Simulation summary

Experimentally, LaIr5 (P6/mmm) has a volume of 17.63 Å³/atom (diffraction). LAK predicts that intermetallic LaIr5 (P6/mmm) has a volume of 18.4 Å³ per atom.

DFT-PBEsol gives Ti4N4SO (Cm) a volume of 16.6 Å³ per atom.

DFT-PBEsol predicts that W3MoO12 (Pmm2) (+1.5% uniaxial strain along [001]) has a volume of 14.1 Å³ per atom.

GFN1-xTB (tight binding) predicts that AlB5N6 (Amm2) (remark: doubtful: it relaxed to a cell whose proportions differ from the given one's by over 8%) has a volume of 11.0 Å³ per atom.

DFT-PBEsol gives the titanium tungsten aluminum carbide Ti3W3Al2C4 (P3m1) a volume of 12.2 Å³ per atom.

rev-vdW-DF2 predicts that the zinc manganese oxide ZnMnO2 (P4mm) has a volume of 11.9 Å³ per atom.

PET-OMat-S (machine-learned potential) gives NaKNiF4 (I4mm) a volume of 14.5 Å³ per atom.

r2SCAN+D3(BJ) predicts that the tantalum molybdenum sulfide TaMo3S8 (P-6m2) (-1.5% biaxial strain in the (0001) plane) has a volume of 17.8 Å³ per atom.

MACE-MPA-0 (machine-learned potential) predicts that Co6Ge5SiZr (P6mm) (-3% biaxial strain in the (0001) plane) has a volume of 12.6 Å³ per atom.

DFT-PBE predicts that scandium orthotantalate (I-4m2) has a volume of 13.5 Å³ per atom.

DFT-r2SCAN predicts that the scandium indium oxide ScInO3 (P63/mmc) has a volume of 12.8 Å³ per atom.

DFT-PBEsol gives the vanadium tin sulfide VSnS4 (Cmmm) (at 0.5 GPa) a volume of 20.1 Å³ per atom.

SCAN gives intermetallic MnAu4 (I4/m) a volume of 16.5 Å³ per atom.

EAM (force field) gives ordered W0.8Mo0.2 (R-3m) a volume of 15.9 Å³ per atom.

MACE-MPA-0 (machine-learned potential) gives Be5Cd3Hg3S12Zn (P31m) (-1.5% biaxial strain in the (0001) plane) a volume of 20.1 Å³ per atom.

PBE+D3(BJ) predicts that InAlO3 (P63/mmc) has a volume of 11.1 Å³ per atom.

PET-OMAD-S (machine-learned potential) predicts that CdAl4O7 (C2/c) has a volume of 12.2 Å³ per atom.

Stillinger-Weber (force field) gives Hg3STe2 (P3m1) (-0.75% uniaxial strain along [0001]) a volume of 30.4 Å³ per atom.

PBE+U predicts that FeGe2O7Pb2 (P-421m) has a volume of 16.3 Å³ per atom.

DFT-PBEsol predicts that the calcium cadmium oxide CaCd5O6 (P-62m) has a volume of 15.3 Å³ per atom.

In experiments on YVO3 (Pnma), the volume is 11.14 Å³/atom (diffraction). PET-OMat-S (machine-learned potential) gives YVO3 (Pnma) (started as P21/c) a volume of 11.7 Å³ per atom.

vdW-DF2 gives TiOsP (P-62m) (-1% biaxial strain in the (10-10) plane) a volume of 14.8 Å³ per atom.

DFT (LDA) predicts that the lanthanum silicide La3Si2 (P4/mbm) (at 4 GPa) has a volume of 24.8 Å³ per atom.

In the lab, unstrained TaCo3 (Pm-3m) shows a volume of 12.36 Å³/atom (diffraction). EAM (force field) predicts that L12 TaCo3 (Pm-3m) (+0.75% biaxial strain in the (110) plane) has a volume of 12.4 Å³ per atom.